Benchmark for C4H4CoN2O6V2 (C2/c)

Volume: measured: 10.98 Å³/atom (293 K, diffraction) | calculated: r2SCAN+rVV10 10.64 Å³/atom